Computed values

| formula | space group | system | method | remark | formation energy per atom [eV per atom] | measured |
|---|---|---|---|---|---|---|
| IrAl3 | Pm-3m | - | PBEsol | - | -0.5 | - |
| L12 LaSn3 | Pm-3m | - | LDA | - | -0.7 | formation enthalpy -60.25 kcal/mol (AuCu3 type, 298 K, DTA) |
| MgCo6P4 | P-6m2 | - | r²SCAN | doubtful: it includes the strain energy of another functional's geometry | -0.6 | - |
| FeNiSi4 | P4/mmm | - | r²SCAN | - | -0.3 | - |
| LiLaCdP2 | Pmmm | - | PBE | - | -0.8 | - |
| Li5V2F13 | C2/m | - | PBE+U | - | -3.1 | - |
| Pb2ZrSnSe6 | Cm | - | PBEsol | - | -0.6 | - |
| SrAl2HfO6 | P4/mmm | - | rSCAN | doubtful: it includes the strain energy of another functional's geometry | -3.3 | - |
| Cu4InGa3O8 | C2/m | - | LDA | - | -1.5 | - |
| ordered Cd0.5Zn0.5O | R3m | - | PBE | - | -1.2 | - |
| NiMo | P4/mmm | - | PBEsol | - | 0.0 | - |
| RuCoNi2Si8 | P4mm | - | PBE | - | -0.4 | - |
| NbMoS3Se | P3m1 | - | optB88-vdW | doubtful: it includes the strain energy of another functional's geometry | -1.0 | - |
| RbKFeF5 | C2/m | - | PBE+U | - | -2.9 | - |
| KFeTe2 | C2/c | - | PBE | doubtful: it includes the strain energy of another functional's geometry | -0.5 | - |
| MgSn5Se6 | Cmm2 | - | PET-MAD-S 1.6 (machine-learned potential) | - | -0.4 | - |
| Sr3AlNbO7 | I4mm | - | PBE+rVV10L | doubtful: it includes the strain energy of another functional's geometry | -2.9 | - |
| In2GaAlO6 | Cm | - | PBE+D3 | doubtful: it includes the strain energy of another functional's geometry | -1.9 | - |
| In7P5As2 | R3m | - | LAK | doubtful: it includes the strain energy of another functional's geometry | -0.4 | - |
| Mo3ReS8 | P-6m2 | - | LDA | doubtful: it includes the strain energy of another functional's geometry | -1.0 | - |
| SrMg2N2 | P4mm | - | SevenNet-l3i5 (machine-learned potential) | - | -0.6 | - |
| Sr2ZrGeO6 | Fm-3m | - | PBEsol | - | -2.9 | - |
| hexagonal GeO2 | - | - | SevenNet-l3i5 (machine-learned potential) | - | -1.6 | formation enthalpy -1.9 eV/atom (298 K, thermochemical tables) |
| GeBi2S2Te2 | I-4m2 | - | PBE | doubtful: it includes the strain energy of another functional's geometry | 0.0 | - |
| InSc3O6 | Cm | - | PBEsol | - | -3.1 | - |
| ZrPtS4 | P2/m | - | PET-OMAD-S+D3(BJ) (machine-learned potential) | - | -1.0 | - |
| InGaSbAs | Cm | - | PET-MAD-S 1.6 (machine-learned potential) | - | -0.3 | - |
| TaNbC | P3m1 | P3m1 ordered phase, 17% dissimilar pairs | PBEsol | - | -0.6 | - |
| In2AlGaSb3As | Amm2 | - | PET-OMat-S+D3(BJ) (machine-learned potential) | - | -0.1 | - |
| PbGeSe2 | P4mm | - | r2SCAN+rVV10 | - | -0.2 | - |
| CsY2CAs | P4mm | - | PBE | - | -0.4 | - |
| In2GaAlSe6 | Cm | - | MACE-MPA-0 (machine-learned potential) | - | -0.6 | - |